Calculated properties

WTi3Se2Te6 in P3m1 by DFT (LDA) => density of states within about 0.4 eV of the Fermi level 0.613 states/eV per atom
NiSi in Pmmn, +1.2% biaxial strain parallel to (001) by DFT-PBE => volume 11.9 Å³/atom [experiment: unstrained NiSi (Pnma): volume = 12.09 Å³/atom (diffraction)]
ordered PbSe0.125Te0.875 in C2/m, [010] axis strained uniaxially by -0.8% by GFN1-xTB (tight binding) => energy relative to the unstrained cell 0.300 meV/atom, uniaxial stress, positive in tension -0.368 GPa
V2Cr3CP3 in P63/mcm by DFT-PBE => volume 11.1 Å³/atom
ordered Cd2MnSe1.5Te1.5 in Pm by RPBE (remark: doubtful: it includes the strain energy of another functional's geometry) => formation energy -0.47 eV/atom
InBNSb in Pmm2 by rev-vdW-DF2 => density of states within about 0.2 eV of the Fermi level 0.336 states/eV per atom
Tl2CdSe2O6 in R-3m, in the K2CdSe2O6 lattice by DFT-r2SCAN => hole mass (harmonic mean over directions) 1.265 m_e
Ag2In2Si in Cm, pressure: 8 GPa by DFT (LDA) => density of states within about 0.2 eV of the Fermi level 0.333 states/eV per atom
TaSbO5 in I4mm by DFT-r2SCAN (remark: doubtful: it includes the strain energy of another functional's geometry) => formation energy -2.09 eV/atom
ε-Cu3Sn in Pmmn by DFT-PBE => formation energy 0.01 eV/atom [experiment: formation enthalpy = -32.8 kJ/mol (orthorhombic Cu3Ti type)]
ordered Sc0.5Al0.5N in P4/mmm, pressure: 6 GPa by DFT-PBE => calculated smallest direct gap 0.672 eV
HfVOs4 in P63/mmc by DFT-PBE => largest spin moment on one atom 0.000 μB
Mn2Co2N in Cmmm, strained +4.5% in shear between [010] and [100] by DFT-HSE06 => magnetic moment 1.80 μB/atom
L10 PtZn, +1% biaxial strain parallel to (001) by SevenNet-l3i5 (machine-learned potential) (remark: without LO-TO splitting) => highest zone-center phonon 179 cm-1
SrTi2HfO6 in R32 by DFT (LDA) => magnetic moment 0.04 μB/atom
Fe2ZrSi2 in I4/mmm by DFT-PBE => density of states within about 0.2 eV of the Fermi level 0.741 states/eV per atom